DFT results

formula & symmetry & case & method & vacuum work function [eV] & observed \\
\hline
Ni1 Pt1 Ru2 & Pmmm & (110)-oriented surface, 8.7 Å film & GGA-PBEsol & 5.39 & - \\
ordered Pb2Si0.5Ge0.5 & P4/mmm & (101)-oriented surface, 8.3 Å film & GGA-PBE & 3.70 & - \\
TiPdSi2 & Pmn21 & (100) surface, 7.8 Å film & LDA & 4.78 & - \\
eta2-AlCu & C2/m & (100)-oriented surface, 8.9 Å film & GGA-PBE & 4.05 & - \\
Bi1 Rh1 & - & (10-10) surface slab, about 7 Å thick, with Zn for the outermost Bi & GGA-PBE & 4.65 & - \\
rock salt HfC & - & (001)-oriented surface, 16.3 Å film & GGA-PBE & 4.13 & HfC (Fm-3m): work function = 4.63 eV \\
Au1 Mn2 Ni1 Sb2 & R3m & (11-20)-oriented surface, 8.6 Å film & GGA-PBEsol & 4.42 & - \\
Cd1 Li1 & R-3m & (10-10)-oriented surface, 6.1 Å film & GGA-PBEsol & 3.61 & - \\